| Formula | Symmetry | Case | Functional | Remark | Result | measured |
|---|---|---|---|---|---|---|
| FeI2 | P-3m1 | - | GGA-PBE | - | density of states within about 0.2 eV of the Fermi level 1.009 states/eV per atom; mean Fermi velocity 1.107 10⁵ m/s; spin polarisation near the Fermi level -99.28 %; largest spin moment on one atom 3.387 μB | ordered moment = 3.7 μB (CdI2 type, for Fe) |
| PdPtCo2Si2 | P-4m2 | [001] axis strained uniaxially by +4.5% | r2SCAN meta-GGA | - | density of states within about 0.2 eV of the Fermi level 0.509 states/eV per atom | - |
| CoCrSr2O6 | P4/mmm | - | GGA-PBE | - | density of states within about 0.2 eV of the Fermi level 0.576 states/eV per atom; spin polarisation near the Fermi level 17.66 %; largest spin moment on one atom 1.926 μB | - |
| SnBa | Cmcm | - | GGA-PBE | - | density of states within about 0.2 eV of the Fermi level 0.390 states/eV per atom | - |
| BiAlCa3Ba3O2 | P-4m2 | - | revPBE+D3(BJ) | doubtful | density of states within about 0.2 eV of the Fermi level 0.190 states/eV per atom | - |
| PdCoFeMn | Amm2 | ε_biax = -1.5% in the (001) plane | GGA-PBE | - | density of states within about 0.2 eV of the Fermi level 0.849 states/eV per atom; spin polarisation near the Fermi level -60.44 %; largest spin moment on one atom 3.545 μB; energy relative to the unstrained cell 5.773 meV/atom; mean in-plane stress, positive in tension -4.655 GPa | - |
| MoP | P-6m2 | -1.6% biaxial strain in the (0001) plane | r2SCAN meta-GGA | - | density of states within about 0.2 eV of the Fermi level 0.346 states/eV per atom; mean Fermi velocity 6.770 10⁵ m/s; energy relative to the unstrained cell 9.468 meV/atom; mean in-plane stress, positive in tension -6.678 GPa | - |
| 1T-WTe2 | - | - | rVV10 | - | density of states within about 0.2 eV of the Fermi level 0.376 states/eV per atom; mean Fermi velocity 3.552 10⁵ m/s; shear modulus (Hill average) 20.67 GPa; Young's modulus (Hill average) 52.75 GPa; energy relative to the Pmn21 structure 221.0 meV/atom; Poisson's ratio (Hill average) 0.276 | WTe2 (Pmn21): Young's modulus = 149.1 GPa (monolayer) |
| Cr2MoN3 | P-3m1 | - | GGA-PBEsol | - | density of states within about 0.2 eV of the Fermi level 0.901 states/eV per atom; spin polarisation near the Fermi level 51.78 %; largest spin moment on one atom 2.302 μB | - |
| NiRu | R-3m | ε_biax = -0.8% in the (0001) plane | DFT-LDA | - | density of states within about 0.2 eV of the Fermi level 1.235 states/eV per atom; mean Fermi velocity 3.881 10⁵ m/s; energy relative to the unstrained cell 3.422 meV/atom | - |
| TiNb3TaN5 | R3m | at 4 GPa | DFT-LDA | - | density of states within about 0.2 eV of the Fermi level 0.439 states/eV per atom | - |
| CrWTaC | P-3m1 | +2.4% [0001] uniaxial strain, lateral dimensions fixed | DFT-LDA | - | density of states within about 0.2 eV of the Fermi level 0.879 states/eV per atom; energy relative to the unstrained cell 8.740 meV/atom; uniaxial stress, positive in tension 9.563 GPa | - |
| SbGaP2 | P3m1 | - | r²SCAN+D3(BJ) | - | density of states within about 0.2 eV of the Fermi level 0.354 states/eV per atom | - |
| SnCdSeTe | P3m1 | constrained to the CdZnSeTe lattice | DFT-LDA | - | density of states within about 0.2 eV of the Fermi level 0.194 states/eV per atom; mean Fermi velocity 5.796 10⁵ m/s | - |
| WGa2B2 | Imm2 | -2.4% biaxial strain in the (100) plane | GGA-PBE | doubtful | density of states within about 0.2 eV of the Fermi level 0.061 states/eV per atom; energy relative to the unstrained cell 16.74 meV/atom | - |
| MoHfTi2C4 | P2/m | [001] axis strained uniaxially by +2.4% | GGA-PBEsol | - | density of states within about 0.2 eV of the Fermi level 0.394 states/eV per atom | - |
| face-centered cubic Rh | - | - | SCAN | - | density of states within about 0.2 eV of the Fermi level 1.210 states/eV per atom; mean Fermi velocity 6.451 10⁵ m/s | - |
| TaAuPb2O6 | Fm-3m | - | optB88-vdW | - | density of states within about 0.2 eV of the Fermi level 0.264 states/eV per atom | - |
| TiSe | P63/mmc | constrained to the TiTe lattice | GGA-PBE | - | density of states within about 0.2 eV of the Fermi level 0.970 states/eV per atom; mean Fermi velocity 1.931 10⁵ m/s | - |
| In4CuAg | I422 | [001] axis strained uniaxially by +1% | GGA-PBEsol | - | density of states within about 0.2 eV of the Fermi level 0.392 states/eV per atom; energy relative to the unstrained cell 0.349 meV/atom; uniaxial stress, positive in tension 0.399 GPa | - |
| L10 FePd | P4/mmm | - | r2SCAN meta-GGA | - | density of states within about 0.2 eV of the Fermi level 0.585 states/eV per atom; mean Fermi velocity 5.312 10⁵ m/s; spin polarisation near the Fermi level -55.20 %; largest spin moment on one atom 3.167 μB | ordered moment = 3.01 μB (for Fe, extrapolated from room temperature to 0 K, by neutron diffraction) |
| nickeline (NiAs) | P63/mmc | started as P63/mmc | GGA-PBEsol | - | density of states within about 0.2 eV of the Fermi level 0.567 states/eV per atom; mean Fermi velocity 5.381 10⁵ m/s; energy relative to the Cmc21 structure 3.95 meV/atom | - |
| PdAuTa6 | Pm-3 | - | WC | - | density of states within about 0.2 eV of the Fermi level 1.199 states/eV per atom | - |
| HfWZr2Si4 | Pm | -1% uniaxial strain along [010] | GGA-PBEsol | - | density of states within about 0.2 eV of the Fermi level 0.464 states/eV per atom; energy relative to the unstrained cell 0.706 meV/atom; uniaxial stress, positive in tension -1.516 GPa | - |
| cubic perovskite BiKO3 | Pm-3m | - | GGA-PBE | - | density of states within about 0.2 eV of the Fermi level 0.435 states/eV per atom | - |
| ordered Hf0.4Zr0.6C | R-3m | ε_biax = -0.5% in the (10-10) plane | GGA-PBE | - | density of states within about 0.2 eV of the Fermi level 0.148 states/eV per atom; energy relative to the unstrained cell 1.095 meV/atom; mean in-plane stress, positive in tension -2.604 GPa | - |
| rock-salt TiN | Fm-3m | - | GGA-PBE | - | density of states within about 0.2 eV of the Fermi level 0.427 states/eV per atom; mean Fermi velocity 6.981 10⁵ m/s | - |
| MoWO5 | Amm2 | ε_biax = +2.4% in the (001) plane | DFT-LDA | - | density of states within about 0.2 eV of the Fermi level 0.374 states/eV per atom; energy relative to the unstrained cell 26.05 meV/atom; mean in-plane stress, positive in tension 12.63 GPa | - |
| In6SSe2Te6 | - | ultrathin sheet | r2SCAN meta-GGA | - | density of states within about 0.2 eV of the Fermi level 0.299 states/eV per atom | - |
| Co4Nb2TaTi | Amm2 | - | GGA-PBE | - | density of states within about 0.2 eV of the Fermi level 0.917 states/eV per atom | - |
| LuNi2 Laves phase | Fd-3m | +1.6% uniaxial strain along [001], other dimensions held | GGA-PBE | - | density of states within about 0.2 eV of the Fermi level 0.700 states/eV per atom; energy relative to the unstrained cell 1.672 meV/atom; uniaxial stress, positive in tension 2.827 GPa | - |
| GaAs | P63/mmc | - | GGA-PBEsol | - | density of states within about 0.2 eV of the Fermi level 0.421 states/eV per atom; mean Fermi velocity 8.629 10⁵ m/s; energy relative to the zinc blende structure 279.9 meV/atom | - |